DFT (r2SCAN) predicts that AlTlNi2 (#123) has a density of states N(E) averaged over approximately EF ± 0.2 eV of 0.457 states/eV per atom and a mean magnitude of the group velocity on the Fermi surface of 6.762 10⁵ m/s. In the lab, CuAl2 (I4/mcm) shows a volume of 14.96 Å³/atom (diffraction). EAM (force field) gives CuAl2 (#164) (remark: doubtful: it relaxed to a cell whose proportions differ from the given one's by over 8%) a cell volume per atom of 15 A^3/atom. DFT (PBE) predicts that Rb2MnS2 (Ibam) (on the lattice of Rb2MnSe2) has a mean nearest-neighbour (NN) spacing of 2.896 Å and a mean bond length between the S site and its 2 nearest neighbours of 2.482 Å. DFT (PBE) gives Ti2PbSrO6 (#123) (P4/mmm-type order, 67% pairs of dissimilar atoms) an energy relative to the Fm-3m ordering of 0.757 meV/atom. DFT (PBEsol) predicts that a 2D sheet of ordered ReS0.5Se1.5 has a mean nearest-neighbour (NN) spacing of 2.440 Å, a thickness between the outermost atoms of 3.554 Å, a unit-cell parameter a of 3.085 Å, a b of 5.816 Å and a mean bond length between the Re site and its 6 nearest neighbours of 2.498 Å. DFT-LDA gives ordered GaSe0.75S0.25 (#156) (remark: doubtful: it includes the strain energy of another functional's geometry) a ΔEf of -0.6 eV/atom. HSE03 gives BiAlSc2O6 (#146) (R3-type order, 25% pairs of dissimilar atoms) a calculated Eg of 3.6 eV. MACE-MPA-0 (machine-learned potential) predicts that NbZrSr2O6 (#123) has a ΔEf of -3.1 eV/atom. TPSS predicts that Zn5Ni5CaSr (#35) has a cell volume per atom of 15 A^3/atom. DFT (PBEsol) predicts that ordered Hg0.25Zn0.75S0.5Se0.5 (#25) has a compression modulus of 67 GPa. DFT (PBE) gives ordered Mg0.125Cd0.875Se0.375Te0.625 (#8) a calculated Eg of 0.6 eV. As measured, unstrained Sb (R-3m) has a volume of 29.96 Å³/atom (4 K, diffraction). PBE+D3(BJ) predicts that A7 elemental antimony (biaxial ε∥ = -1%, (0001) plane) has a cell volume per atom of 30 A^3/atom. When YTaO4 (P2/c) is measured, the formation enthalpy is -2067 kJ/mol (M' monoclinic, powder, 298 K, oxide melt solution calorimetry with literature oxide enthalpies). DFT (PBE) gives M'-type yttrium orthotantalate a ΔEf of -3.3 eV/atom. GW (G0W0 from LDA) gives InAl2Sb3 (P3m1) a calculated Eg of 1.0 eV. As measured, NbN (Fm-3m) has a volume of 10.47 Å³/atom (diffraction). DFT (PBE) gives NbN (Fm-3m) a cell volume per atom of 11 A^3/atom. rev-vdW-DF2 predicts that ZnSnSe2 (#187) (with the lattice vectors of SnZnS2) has a density of states N(E) averaged over approximately EF ± 0.2 eV of 0.257 states/eV per atom. DFT-LDA gives a sheet of GaSe a CBM depth below vacuum of 3.9 eV. PBE+D3(BJ) gives ZrHf2Se3Te3 (#8) (+2% [010] uniaxial strain, lateral dimensions fixed) a calculated Eg of 0.0 eV. MACE-MPA-0 (machine-learned potential) gives defect chalcopyrite cadmium indium selenide (#82) a compression modulus of 26 GPa. DFT (PBEsol) predicts that CrLi2O3 (#9) has a magnetization M of 0.3 μB per atom. DFT (PBE) predicts that NiPt2Co (#65) (biaxial ε∥ = +1%, (010) plane) has a cell volume per atom of 14 A^3/atom. DFT (PBE) predicts that CoZn4MgO6 (#156) (remark: not the ground state) has a mass density of 4.981 g/cc, a mean nearest-neighbour (NN) spacing of 1.993 Å, a unit-cell parameter a of 3.275 Å, a c-axis lattice parameter of 15.81 Å and a mean bond length between the Co site and its 4 nearest neighbours of 1.991 Å. revPBE gives AlGaScN3 (#107) (biaxial ε∥ = -2%, (001) plane) a cell volume per atom of 10 A^3/atom. PET-MAD-S 1.6 (machine-learned potential) predicts that PbGe5 (C2/m) has a cell volume per atom of 26 A^3/atom.